DFT results

Calculations on the BeMgO$_2$ (11$\bar{2}$0) surface (P3m1) (slab thickness = 7.6 Å) with DFT-PBE yield an ionization potential (IP) of 5.32 eV.
Calculations on a nanosheet of Bi$_2$Te$_2$Se (R$\bar{3}$m) (thickness of 2 layers) with PBE+D3(BJ) yield an ionization potential (IP) of 5.05 eV.
With DFT-PBE, we obtain for a nanosheet of Ge$_4$SeS$_3$ an ionization potential (IP) of 4.80 eV.
With DFT-PBE, we obtain for the TiWO$_5$ (100) surface (Pmn2$_1$) (slab thickness = 7.6 Å) an ionization potential (IP) of 6.92 eV.
With DFT-PBEsol, we obtain for the zinc-blende boron phosphide (110) surface (F$\bar{4}$3m) (slab thickness = 9.6 Å) an ionization potential (IP) of 5.57 eV.
Calculations on the GaAlAs$_2$ (11$\bar{2}$0) surface (P3m1) (slab thickness = 6.1 Å) with HSE06@PBE yield an ionization potential (IP) of 5.77 eV.
With HSE06@PBE, we obtain for the (0001) surface of akimotoite (magnesium metasilicate) (R$\bar{3}$) (slab thickness = 9.1 Å) an ionization potential (IP) of 6.29 eV.
With HSE06@PBE, we obtain for the (11-20) surface of Li2TaNbO6 (R-3) (5.2 Å film) (remark: doubtful: the cells may differ in a second way, such as a distortion that only some of them made, so their differences needn't come from the stated change) an ionization potential (IP) of 7.84 eV.
With PW91, we obtain for Zr$_\text{Hf}$ (next to 5 S and 1 Se) in a sheet of Hf$_3$S$_4$Se$_2$ (1 out of 9) an ionization potential (IP) of 5.94 eV.
In the lab, AlN (P63mc) shows an ionisation energy of 9.5 eV (air-exposed epitaxial film, unchanged after sputter and anneal, synchrotron ARUPS). With DFT (LDA), we obtain for the zinc-blende aluminum nitride (110) surface (slab thickness = 6.2 Å) an ionization potential (IP) of 6.02 eV.
With DFT-PBEsol, we obtain for the CdZn$_2$S$_2$Se (100) surface (I$\bar{4}$m2) (slab thickness = 4.0 Å) an ionization potential (IP) of 5.79 eV.
Calculations on a sheet of Ga3P3H2 (R3m) (2 layers) with optB88-vdW (remark: doubtful) yield an ionization potential (IP) of 3.00 eV.
With HSE06@PBE, we obtain for the Ga$_2$AlP$_3$ (11$\bar{2}$0) surface (P3m1) (slab thickness = 7.7 Å) an ionization potential (IP) of 5.94 eV.
Calculations on the GaAlSb$_2$ (11$\bar{2}$0) surface (P3m1) (slab thickness = 6.6 Å) with PBE0@PBE yield an ionization potential (IP) of 5.66 eV.
With DFT (LDA), we obtain for the MgZnO$_2$ (11$\bar{2}$0) surface (R3m) (slab thickness = 9.8 Å) an ionization potential (IP) of 5.97 eV.
Calculations on a nanosheet of CdSn$_3$O$_4$ (Amm2) (thickness of 2 layers) with PBE+D3(BJ) (remark: doubtful) yield an ionization potential (IP) of 4.88 eV.
With DFT-PBEsol, we obtain for the (11-20) surface of SnSiGe2 (R3m) (8.2 Å film, hydrogen-capped) an ionization potential (IP) of 4.52 eV.
With DFT-PBEsol, we obtain for a nanosheet of gallium selenide an ionization potential (IP) of 5.87 eV.
Calculations on the HfZrTi$_2$O$_8$ (100) surface (I$\bar{4}$m2) (slab thickness = 3.4 Å) with DFT (r2SCAN) yield an ionization potential (IP) of 7.36 eV.
With DFT (r2SCAN), we obtain for the Bi$_2$Sb$_2$S$_3$Te$_3$ (010) surface (Cm) (slab thickness = 6.2 Å) (remark: doubtful: the cell's symmetry or starting geometry may have kept it from a lower structure) an ionization potential (IP) of 4.98 eV.
Experiment gives Cs2SnI6 (Fm-3m) an ionisation energy of 5.94 eV (powder, 300 K, UPS). With PBE0@PBE, we obtain for the (111) surface of Cs2SnI6 (Fm-3m) (20.9 Å film) an ionization potential (IP) of 6.79 eV.
Calculations on the CaIn$_2$P$_2$ (11$\bar{2}$0) surface (P6$_3$/mmc) (slab thickness = 8.0 Å) with PW91 yield an ionization potential (IP) of 3.96 eV.
Calculations on a nanosheet of BiSbSe$_2$Te (R3m) (thickness of 2 layers) with HSE06@PBE (remark: doubtful) yield an ionization potential (IP) of 4.82 eV.
Calculations on the wurtzite magnesium telluride (10$\bar{1}$0) surface (slab thickness = 16.0 Å) with DFT (LDA) yield an ionization potential (IP) of 6.14 eV.
As measured, WS2 (R3m) has an ionisation energy of 5.74 eV (film, 1 layer). With DFT (LDA), we obtain for a sheet of WS2 (P63/mmc) (2 layers) an ionization potential (IP) of 5.44 eV.
Calculations on a nanosheet of Hf$_3$ZrSSe$_7$ (Cm) (number of layers: 1) with PW91 yield an ionization potential (IP) of 5.54 eV.
Calculations on the (11-20) surface of Pb3SSeTe (No. 156) (8.6 Å thick film) with DFT-PBEsol yield an ionization potential (IP) of 4.58 eV.
Calculations on the lutetium oxyfluoride (0001) surface (R$\bar{3}$m) (slab thickness = 18.6 Å) with PBEsol+D3(BJ) yield an ionization potential (IP) of 6.49 eV.
With DFT (r2SCAN), we obtain for the Al$_2$CS (11$\bar{2}$0) surface (R3m) (slab thickness = 6.9 Å) an ionization potential (IP) of 4.99 eV.
With r2SCAN+D4, we obtain for the (11-20) surface of delafossite CuGaO2 (R-3m) (8.9 Å film) an ionization potential (IP) of 4.72 eV.
With DFT-PBEsol, we obtain for the In$_2$GaSb$_3$ (11$\bar{2}$0) surface (P3m1) (slab thickness = 6.8 Å) an ionization potential (IP) of 4.63 eV.
Calculations on a nanosheet of W$_2$S$_3$Se (Pmn2$_1$) (number of layers: 1) with HSE03 (remark: doubtful) yield an ionization potential (IP) of 5.61 eV.